DFT results

DFT-PBEsol gives ordered Cd0.5Zn0.5Te (P3m1) (remark: without LO-TO splitting) a highest zone-center phonon frequency of 176 cm⁻¹.
DFT-PBE predicts that trigonal BaSi2 (P-3m1) (-4.5% biaxial strain in the (0001) plane) (remark: without LO-TO splitting) has a highest zone-center phonon frequency of 460 cm⁻¹. In experiments on BaSi2 (orthorhombic, Pnma), the highest zone-centre phonon is 486 cm⁻¹ (film, Raman microscopy).
PET-MAD-S 1.6 (machine-learned potential) gives Ge4Sn (I-4m2) (remark: without LO-TO splitting) a highest zone-center phonon frequency of 270 cm⁻¹.
PBE+D3 gives ordered In0.75Ga0.25P (P-43m) (remark: without LO-TO splitting) a highest zone-center phonon frequency of 328 cm⁻¹.
rigid-ion Morse (force field) gives cubic perovskite calcium stannate (Pm-3m) (remark: without LO-TO splitting) a highest zone-center phonon frequency of 780 cm⁻¹.
DFT-PBEsol gives AlB2-type HfB2 (P6/mmm) (remark: without LO-TO splitting) a highest zone-center phonon frequency of 827 cm⁻¹.
SevenNet-l3i5 (machine-learned potential) predicts that HfMoN2F2 (P-4m2) (remark: without LO-TO splitting) has a highest zone-center phonon frequency of 588 cm⁻¹.
AM05 predicts that Zn2C (Fm-3m) (remark: without LO-TO splitting) has a highest zone-center phonon frequency of 267 cm⁻¹.
MACE-MPA-0 (machine-learned potential) gives KBiHf2O6 (Amm2) (remark: without LO-TO splitting) a highest zone-center phonon frequency of 751 cm⁻¹.
DFT-PBE predicts that cubic niobium carbide (remark: without LO-TO splitting) has a highest zone-center phonon frequency of 517 cm⁻¹. In the lab, NbC (Fm-3m) shows a zone-centre TO phonon of 567 cm⁻¹ (zone-centre optical mode, TO and LO not distinguished).
MACE-MPA-0 (machine-learned potential) predicts that BaZrAl8 (C2/m) (remark: without LO-TO splitting) has a highest zone-center phonon frequency of 362 cm⁻¹.
PET-OMAD-S (machine-learned potential) gives Ge3Hf3N8 (P-6) (remark: without LO-TO splitting) a highest zone-center phonon frequency of 863 cm⁻¹.
DFT-PBE gives ordered Hg0.5Zn0.5Te (P3m1) (using the CdZnTe2 cell parameters) (remark: without LO-TO splitting) a highest zone-center phonon frequency of 163 cm⁻¹.
PBE+SOC gives rock-salt sodium fluoride (remark: without LO-TO splitting) a highest zone-center phonon frequency of 236 cm⁻¹. Measurements on it find a highest zone-centre phonon of 250.5 cm⁻¹.
DFT-r2SCAN predicts that VN (vanadium nitride) (P6_3/mmc) ((0001) biaxial strain, ε = -3%) (remark: without LO-TO splitting) has a highest zone-center phonon frequency of 628 cm⁻¹.
DFT-PBEsol predicts that In2Te5 (diindium pentatelluride) (I4/m) (uniaxial strain ε = +2.25% along [001]) (remark: without LO-TO splitting) has a highest zone-center phonon frequency of 184 cm⁻¹.